Computed values

Ga₃Co₆Mn₆Ge (R3̄m) | r²SCAN | calculated band gap E_g: 0.0 eV
Ba₂Ge₃O₈ (P2₁/c) | r2SCAN0 | calculated band gap E_g: 6.2 eV
antimony(V) chloride (P6₃/mmc) | r2SCAN+D4 | calculated band gap E_g: 2.0 eV
Nb₈RaO₁₄ (Pbam) | HSE06 | calculated band gap E_g: 0.9 eV
CrGaO₃ (R3̄) | HSEsol | calculated band gap E_g: 5.0 eV
NiSc₂P (Amm2) | r²SCAN | calculated band gap E_g: 0.0 eV
tantalum diantimonide (C2/m) | r2SCAN+rVV10 | calculated band gap E_g: 0.0 eV [measured: band gap = 0 eV (a metal, no gap)]
Co₄MnTh (P6̄m2) | r²SCAN | calculated band gap E_g: 0.0 eV
TiSc₃N₄ (Cmmm) | PBEsol | calculated band gap E_g: 0.0 eV
chalcopyrite copper aluminium ditelluride | DD-RSH-CAM with spin-orbit coupling | calculated band gap E_g: 2.4 eV [measured: band gap = 2.06 eV (approximate)]
CoY₃O₆ (R3̄) | HSE06 | calculated band gap E_g: 4.5 eV
InMg₂CuS₄ (I4̄2m) | HSE06 | calculated band gap E_g: 2.4 eV